First-principles data

[MACE-MPA-0 (machine-learned potential)] Zr in Fm-3m: volume = 23.3 Å³ per atom [observed: Zr (Im-3m): volume = 23.72 Å³/atom (diffraction)]
[PBE] YbReMnSb2 in P3m1, #156, external pressure of 4 GPa: lattice constant a = 3.899 Å, lattice constant c = 8.336 Å, density = 9.953 g/cm³, mean distance to the nearest neighbour = 2.703 Å, shortest distance from Sb to its first shell of neighbours = 2.642 Å, longest distance from Sb to its first shell of neighbours = 2.717 Å
[LDA] HfNbN2 in Cm, #8 (remark: doubtful: it includes the strain energy of another functional's geometry): energy of formation = -1.78 eV per atom
[revPBE] Fe2CoAl in P4/mmm, #123: density of states within about 0.2 eV of the Fermi level = 0.905 states/eV per atom, mean Fermi velocity = 2.495 10⁵ m/s, spin polarisation near the Fermi level = -59.13 %, largest spin moment on one atom = 2.031 μB
[HSE06] GeSnO4 in C2: theoretical smallest direct gap = 4.157 eV
[PBEsol] ordered MgGe0.5Si0.5O3 in R3, #146: volume = 9.3 Å³ per atom
[PBE] ReFeAs in P-62m, #189, lattice fixed to that of MnFeAs: density of states within about 0.2 eV of the Fermi level = 1.182 states/eV per atom, spin polarisation near the Fermi level = -16.50 %, largest spin moment on one atom = 1.652 μB
[PET-OMAD-S (machine-learned potential)] PtAuSn8 in C222, #21, -1.2% (010) biaxial strain: volume = 23.8 Å³ per atom
[r2SCAN+D3(BJ)-ATM] dipotassium trisulfide (K2S3) in Cmc21, #36: lowest optical phonon at the zone centre (negative if imaginary) = 63.28 cm⁻¹, mean electronic relative permittivity = 3.841, long-wavelength refractive index (mean over directions) = 1.960
[PBEsol] Fe2GeS2Se in Pc, #7, -2.4% uniaxial deformation along [001], cell otherwise fixed: theoretical band gap = 0.36 eV
[LDA+U] cubic rubidium manganese trifluoride: volume = 14.3 Å³ per atom
[PET-OMat-S (machine-learned potential)] TiTaNb2Ni8 in R3m, #160: volume = 12.8 Å³ per atom
[MACE-MPA-0 (machine-learned potential)] Ni3Cu3Sn2 in Pm: shear modulus (Hill average) = 48.05 GPa, Young's modulus (Hill average) = 128.5 GPa
[r2SCAN+rVV10] NaSb2NbO6 in P4mm, #99, external pressure of 4 GPa: hole mass (harmonic mean over directions) = 1.009 m_e
[rSCAN] ordered Sr0.5Ca0.5HfO3 in P4/mmm, #123: mean electron mass = 0.50 electron masses
[revTPSS] Ti2RuIrO8 in Cmm2, #35, uniaxial strain ∥ [010]: -3%: net moment = 0.07 μB per atom
[PBE] ordered K0.5Li0.5TaO3 in Pmm2, #25: shear modulus (Hill average) = 85.13 GPa, Young's modulus (Hill average) = 214.7 GPa
[PBE+D3(BJ)] W2SnS6 in P3m1, #156: density of states within about 0.2 eV of the Fermi level = 0.069 states/eV per atom
[r2SCAN+D4] CuGaO2 in R3m: density of states within about 0.2 eV of the Fermi level = 0.363 states/eV per atom, mean Fermi velocity = 1.707 10⁵ m/s
[rigid-ion Morse (force field)] tetragonal barium titanium oxide in P4mm, #99 (remark: doubtful; without LO-TO splitting): top optical phonon = 644 cm⁻¹ [observed: highest zone-centre phonon = 520 cm⁻¹ (tetragonal perovskite, powder, 300 K, Raman spectroscopy)]
[PBEsol] TiSe2O6 in P21/c, #14, +1.6% biaxial strain parallel to (001), zero out-of-plane strain: theoretical band gap = 2.47 eV
[LAK] α-ditantalum carbide in P-3m1, #164: density of states within about 0.2 eV of the Fermi level = 0.208 states/eV per atom, mean Fermi velocity = 5.526 10⁵ m/s
[PBEsol] ordered YIn0.5Ga0.5S3 in P-6m2, #187: theoretical smallest direct gap = 0.416 eV
[LDA] CaInGe in P-62m, #189 (remark: doubtful): density of states within about 0.2 eV of the Fermi level = 0.341 states/eV per atom